Computed values

| Compound | Space group | Functional | Remark | Formation energy [eV per atom] | experiment |
|---|---|---|---|---|---|
| O3 Pb1 Zn1 | R32 | DFT (r2SCAN) | - | -1.19 | - |
| Sr2YBiO2Te3 | Cm | hybrid DFT (HSE06) | - | -1.92 | - |
| paraelectric lithium niobate | - | hybrid DFT (HSE06) | - | -2.69 | LiNbO3 (rhombohedral, R3c): formation enthalpy = -1342 kJ/mol (powder, 298 K, oxide melt solution calorimetry with thermochemical cycle) |
| Co2 Hf2 In1 Ir2 Zn1 | P-4m2 | DFT (r2SCAN) | - | -0.57 | - |
| Al8 Co2 Ni2 Ru1 W3 | Fmmm | BEEF-vdW | - | -0.31 | - |
| Te8 Ti1 Zr3 | C2/m | r2SCAN+rVV10 | doubtful: it includes the strain energy of another functional's geometry | -0.99 | - |
| Al5 As1 B3 Sb7 | R3m | DFT (r2SCAN) | - | 0.10 | - |
| As4 Br1 Cl1 La2 O8 | I4/mmm | DFT (PBEsol) | - | -1.75 | - |
| Ba2InO4 | I4/mmm | DFT (PBEsol) | - | -2.10 | - |
| Al4 Ca1 Ge2 Ni1 | R-3m | DFT (PBEsol) | - | -0.42 | - |
| Sn2ZnO3 | P21/m | rev-vdW-DF2 | - | -1.34 | - |
| Hf3 S5 Te1 | P3m1 | rev-vdW-DF2 | - | -1.57 | - |